{"compound": "YLu₅Ru₄Ni₂", "space_group": "No. 139", "system": "P = 1.5 GPa", "method": "r2SCAN meta-GGA", "change in volume [%]": -1.209}
{"compound": "Ti₃Sn", "space_group": "No. 221", "system": "biaxially strained by +1.6% in the (001) plane", "method": "HSE06 hybrid DFT", "remark": "doubtful: the average over energy may be far from the value at the Fermi level itself, and can even change the other way", "density of states within about 0.2 eV of the Fermi level [states/eV per atom]": 0.820}
{"compound": "Sc₂S₂Te", "space_group": "No. 164", "method": "r2SCAN meta-GGA", "remark": "without LO-TO splitting", "highest zone-center phonon [cm-1]": 312}
{"compound": "Bi₂RuFeO₆", "space_group": "No. 123", "method": "PBEsol+SOC", "density of states within about 0.2 eV of the Fermi level [states/eV per atom]": 0.521, "largest spin moment on one atom [μB]": 3.396, "largest orbital moment on one atom, in size [μB]": 0.068}
{"compound": "Sc5AgSe8", "space_group": "I-4", "method": "SCAN0", "computed smallest direct gap [eV]": 2.318}
{"compound": "Mg8SSe7", "space_group": "P3m1", "system": "-4.5% biaxial strain in the (0001) plane, other dimensions held", "method": "SCAN+rVV10", "electron effective mass [m_e]": 0.23}
{"compound": "Sr₂WAgO₆", "space_group": "No. 12", "method": "r²SCAN+rVV10", "density of states within about 0.2 eV of the Fermi level [states/eV per atom]": 0.291}
{"compound": "YFe2Al2", "space_group": "I4/mmm", "method": "HSE06 hybrid DFT", "remark": "doubtful: it relaxed to a cell whose proportions differ from the given one's by over 8%", "computed band gap [eV]": 0.00}
{"compound": "Lu3Co2Zn", "space_group": "P4/mmm", "method": "HSE06 hybrid DFT", "remark": "doubtful", "formation energy [eV/atom]": -0.40}
{"compound": "BeZnSn₂As₄", "space_group": "No. 121", "method": "PBEsol+D3", "formation energy [eV/atom]": -0.16}
{"compound": "2H-BaNiO₃", "space_group": "No. 194", "system": "biaxially strained by -2% in the (11-20) plane", "method": "DFT (PBEsol)", "volume [Å³/atom]": 12.6, "lab value": "unstrained BaNiO3 (P63/mmc): volume 13.20 Å³/atom (diffraction)"}
{"compound": "Sr₄AuCd₃", "space_group": "No. 25", "method": "vdW-DF2", "formation energy [eV/atom]": -0.57}
{"compound": "SrLa₂Ag₃Au₃", "space_group": "No. 189", "method": "DFT (PBEsol)", "formation energy [eV/atom]": -0.52}
{"compound": "FePtNi₁₄", "space_group": "No. 38", "method": "HSE06 hybrid DFT", "magnetic moment [μB/atom]": 0.94}
{"compound": "La2TiZnSb2O2", "space_group": "P-4m2", "method": "SevenNet-l3i5 (machine-learned potential)", "formation energy [eV/atom]": -1.74}
{"compound": "Nb4Si3", "space_group": "I4/mmm", "method": "PET-OMat-S (machine-learned potential)", "bulk modulus [GPa]": 170}